C3H7N4Cl (C2/c): calculated and measured properties

Volume. Measurements give 9.80 Å³/atom (233 K, diffraction). Calculations give 9.34 Å³/atom with r2SCAN+rVV10.